* CsCl-type cesium iodide: rVV10 (remark: without LO-TO splitting) highest zone-center phonon frequency 65 cm-1; vs experiment: highest zone-centre phonon = 63.71 cm⁻¹ (measured phonon dispersion)